Computed values

r2SCAN meta-GGA run on ScAuZn in Cmcm, no. 63 finished: bulk modulus = 110 GPa
r2SCAN meta-GGA run on K₂NaMoF₆ in Fm3̄m, no. 225 finished: bulk modulus = 49 GPa
r2SCAN meta-GGA run on UNi2Si2 in P4/nmm finished: bulk modulus = 155 GPa
r2SCAN meta-GGA run on Rb2Au7 in P-3m1 finished: bulk modulus = 72 GPa
r2SCAN meta-GGA run on TaCoC in Pnma, no. 62 finished: bulk modulus = 285 GPa
r2SCAN meta-GGA run on ScNbN₂ in P6₃/mmc, no. 194 finished: bulk modulus = 279 GPa
r2SCAN meta-GGA run on beta-lithium phosphate in Pmn2₁, no. 31 finished: bulk modulus = 77 GPa
r2SCAN meta-GGA run on IrBi2 in P21/c finished: bulk modulus = 102 GPa
r2SCAN meta-GGA run on GdScTa₂B₆ in Pmn2₁, no. 31 finished: bulk modulus = 202 GPa
r2SCAN meta-GGA run on FeBe5 in F-43m finished: bulk modulus = 133 GPa
r2SCAN meta-GGA run on Pa₂IrAs in R3̄m, no. 166 finished: bulk modulus = 123 GPa
r2SCAN meta-GGA run on BaAg2As2 in I4/mmm finished: bulk modulus = 64 GPa
r2SCAN meta-GGA run on CaCoOsSi2 in I-4m2 finished: bulk modulus = 129 GPa
DFT (PBE) run on NbGa₅ in P4/mmm, no. 123 finished: bulk modulus = 90 GPa
r2SCAN meta-GGA run on trirutile zinc antimonate finished: bulk modulus = 197 GPa
r2SCAN+rVV10 run on CsNbMo2S6 in P-6 finished: bulk modulus = 31 GPa
r2SCAN meta-GGA run on Ruddlesden-Popper Sr2TiO4 in I4/mmm finished: bulk modulus = 139 GPa
r2SCAN+rVV10 run on silver indium telluride (AgInTe₂) in P4̄m2, no. 115 finished: bulk modulus = 45 GPa; vs expt.: AgInTe2 (I-42d): bulk modulus 34.01 GPa (powder)
r2SCAN+rVV10 run on rubidium hexafluoroplatinate(IV) (Rb₂PtF₆) in P3̄m1, no. 164 finished: bulk modulus = 35 GPa
r2SCAN meta-GGA run on ScVC2 in P63/mmc finished: bulk modulus = 214 GPa
r2SCAN meta-GGA run on Ba2LaVO6 in Cmc21 finished: bulk modulus = 60 GPa
DFT (PBE) run on Tm2OsIr3B4 in C2 finished: bulk modulus = 195 GPa
DFT (PBE) run on LaZn4 in I4/mmm finished: bulk modulus = 67 GPa
r2SCAN meta-GGA run on Pd₈Zn in I4/mmm, no. 139 finished: bulk modulus = 181 GPa
r2SCAN meta-GGA run on Ta₃NbOs₄Ga₂ in R3̄m, no. 166 finished: bulk modulus = 265 GPa
r2SCAN meta-GGA run on Cu₂MnGeTe₄ in I4̄, no. 82 finished: bulk modulus = 51 GPa
r2SCAN+rVV10 run on NaYCu₂O₄ in P4/mmm, no. 123 finished: bulk modulus = 118 GPa
r2SCAN+rVV10 run on K₂Ti₆O₁₂S in C2/m, no. 12 finished: bulk modulus = 68 GPa
r2SCAN meta-GGA run on ZrTaP₂ in P6₃/mmc, no. 194 finished: bulk modulus = 170 GPa
r2SCAN+rVV10 run on CsC8P in C2/m finished: bulk modulus = 37 GPa
DFT (PBE) run on V₇Ir₉ in I4/mmm, no. 139 finished: bulk modulus = 283 GPa
DFT (PBE) run on Y₂ScIn₃ in P3̄m1, no. 164 finished: bulk modulus = 59 GPa